DFT results

Formula & Space group & Case & Method & V/N [Å3/atom] & measured \\
\hline
silicon & Pbam & - & GFN1-xTB (tight binding) & 22.8 & Si (Fd-3m): volume 20.02 Å³/atom (300 K, diffraction) \\
2H-silicon carbide & - & ε_[1$\bar{1}$00] = -0.8%, uniaxial & SCAN & 10.2 & unstrained SiC (P63mc): volume 10.34 Å³/atom (diffraction) \\
Bi2O2Se & I4/mmm & +3% biaxial strain in the (100) plane & r²SCAN & 19.3 & unstrained Bi2O2Se (I4/mmm): volume 18.49 Å³/atom (diffraction) \\
cubic perovskite BaMoO3 & Pm-3m & - & r²SCAN+rVV10 & 13.1 & - \\
D022 VPt3 & I4/mmm & +0.75% uniaxial strain along [110] & HSE & 14.9 & unstrained VPt3 (I4/mmm): volume 14.36 Å³/atom (diffraction) \\
Al3BN2P2 & Pm & - & r²SCAN & 13.1 & - \\
PtAg3 & Pm-3m & +1% uniaxial strain along [001] & vdW-DF2 & 19.2 & - \\
B19 MoIr & Pmma & -3% uniaxial strain along [001] & r²SCAN+SOC & 14.5 & unstrained MoIr (Pmma): volume 14.64 Å³/atom (diffraction) \\